Compound	Symmetry	System	Theory	Remark	Result	lab value
ZrSi$_3$O$_8$	R3m	-	DFT-PBE	-	density 2.077 g cm⁻³; average distance from each atom to its closest neighbor 1.648 Å; lattice constant a 5.468 Å; unit-cell parameter c 28.10 Å; mean distance d$_{avg}$ of the 4 nearest atoms from the Zr site 1.929 Å	-
HfTiVN$_3$	C2/m	-	PET-OMat-S (machine-learned potential)	-	enthalpy of formation -1.52 eV atom⁻¹	-
InS (indium(II) sulfide)	-	nanosheet, uniaxially strained in-plane by +1.5%, normal to a shortest lattice vector	PBE+SOC	-	E$_{vac}$ − E$_{VBM}$ 6.20 eV	-
4H-carborundum	-	initial space group P63mc, form 1	vdW-DF-cx	-	compression modulus 218 GPa	bulk modulus = 220 GPa (4H, 300 K)
TaWMo$_2$Si$_8$	I$\bar{4}$m2	-	SCAN	-	electronic DOS in a window of about ±0.4 eV centered on the Fermi energy 0.227 states/eV per atom	-
NbSiO4	I41md	on the lattice of SiGeO4	DFT (r2SCAN)	doubtful: a missing or small moment may come from starting with too little spin, or none	electronic DOS in a window of about ±0.4 eV centered on the Fermi energy 0.331 states/eV per atom	-
Rb$_2$SrCaBr$_6$	P2$_1$/c	lattice fixed to that of Rb$_2$SrPbBr$_6$	DFT-PBE	-	calculated direct band gap 4.386 eV	-
Na3AgS2	Ibam	-	DFT-PBEsol	-	largest S–ligand distance in the first coordination shell 2.357 Å	-
Ga$_4$Sb$_3$Bi	Amm2	-	DFT-PBE	-	enthalpy of formation -0.13 eV atom⁻¹	-
TaVSe$_5$	Pm	-	hybrid DFT (HSE06)	-	calculated direct band gap 0.895 eV	-
perovskite-type YRh$_3$B	-	(110)-plane biaxial strain: +3%	DFT (r2SCAN)	-	density 8.972 g cm⁻³; average distance from each atom to its closest neighbor 2.266 Å; d$_{min}$(B–first shell) 2.097 Å; largest B–ligand distance in the first coordination shell 2.152 Å; strain component in the direction normal to (110) -2.343 %	-
CoBr$_2$ (cobaltous bromide)	-	nanosheet, in-plane ε$_{xx}$ = ε$_{yy}$ = -1.5%	DFT-PBE	-	E$_{vac}$ − E$_{VBM}$ 5.45 eV	-
orthorhombic NaO$_4$Cl	Cmcm	-	MACE-MPA-0 (machine-learned potential)	-	mean atomic volume 14.6 Å3/atom	volume = 13.58 Å³/atom (diffraction)
wurtzite ZnS	P63mc	+0.5% uniaxial strain along [0001]	DFT-PBE	-	mean atomic volume 20.3 Å3/atom	unstrained ZnS (P63mc): volume = 19.81 Å³/atom (diffraction)
TiNi4Al	F-43m	-	MACE-MPA-0 (machine-learned potential)	-	compression modulus 163 GPa	-
In$_4$PAsSb$_2$	Aem2	-	DFT (LDA)	-	density 5.657 g cm⁻³; average distance from each atom to its closest neighbor 2.612 Å; lattice constant a 8.785 Å; lattice parameter b 8.762 Å; unit-cell parameter c 12.34 Å	-
ScPb$_2$NbO$_6$	Amm2	-	DFT-PBEsol	-	enthalpy of formation -2.39 eV atom⁻¹	-
nevskite (BiSe)	P-3m1	+1% biaxial strain in the (0001) plane	PBE+D3(BJ)	-	mean atomic volume 29.3 Å3/atom	unstrained BiSe (Fm-3m): volume = 26.87 Å³/atom (diffraction)
zinc blende cadmium monosulfide	F$\bar{4}$3m	uniaxial strain ε = +3% along [001]	Stillinger-Weber (force field)	-	elastic strain energy 6.083 meV atom⁻¹; uniaxial stress (tension positive) 2.630 GPa	-
MoAs (molybdenum monoarsenide)	I4$_1$md	-	DFT (LDA)	-	mean atomic volume 15.7 Å3/atom	-
Sc$_3$C$_2$Cl	P$\bar{3}$m1	-	WC	-	effective mass of electrons 0.31 m_e	-
Mg$_3$Zn$_2$S$_5$	Immm	-	DFT-PBEsol	doubtful	hole effective mass (harmonic mean over directions) 0.528 m_e	-
Mg$_4$GeSiO$_8$	P3m1	-	DFT-PBE	-	mean atomic volume 11.3 Å3/atom	-
RbCdF$_3$ (rubidium trifluorocadmate)	Pm$\bar{3}$m	(110)-plane biaxial strain: -0.75%	RPBE	-	elastic strain energy 0.659 meV atom⁻¹; average in-plane stress (tensile positive) -0.583 GPa	-
Ga$_3$BIn	Pm$\bar{3}$m	-	MACE-MPA-0 (machine-learned potential)	-	mean atomic volume 18.1 Å3/atom	-
NaGaSeTe	P4mm	-	DFT-PBEsol	-	enthalpy of formation -0.36 eV atom⁻¹	-
NaScMn$_4$As$_4$	C2/m	(010)-plane biaxial strain: +1%	DFT-PBEsol	-	electronic DOS in a window of about ±0.2 eV centered on the Fermi energy 0.627 states/eV per atom; spin polarisation near the Fermi level -22.65 %; largest local magnetic moment (spin contribution) 1.943 Bohr magnetons; elastic strain energy 1.076 meV atom⁻¹; average in-plane stress (tensile positive) 0.972 GPa	-
CrMnTe$_2$	P4/mmm	-	WC	-	electronic DOS in a window of about ±0.2 eV centered on the Fermi energy 0.506 states/eV per atom; ⟨v$_F$⟩ 5.677 10⁵ m/s; spin polarisation near the Fermi level 24.85 %; largest local magnetic moment (spin contribution) 4.181 Bohr magnetons	-
W$_3$Pt$_2$Si$_4$	C2/m	-	MACE-MPA-0 (machine-learned potential)	-	compression modulus 254 GPa	-
PbSn$_3$O$_4$	-	nanosheet, uniaxial ε = +1.2% along the shortest lattice translation	DFT-PBEsol	-	lattice constant a 4.114 Å; lattice parameter b 7.089 Å; average distance from each atom to its closest neighbor 2.194 Å; geometric thickness (center to center of the outermost atoms) 2.407 Å; d$_{min}$(Sn–first shell) 2.148 Å; largest Sn–ligand distance in the first coordination shell 2.284 Å	-
Hg$_5$S$_3$SeTe	Imm2	-	DFT (r2SCAN)	-	mean atomic volume 28.6 Å3/atom	-
Ni3Sn	Pmmn	-	DFT-PBE	-	mean atomic volume 13.3 Å3/atom	Ni3Sn (Fm-3m): volume = 13.37 Å³/atom (diffraction)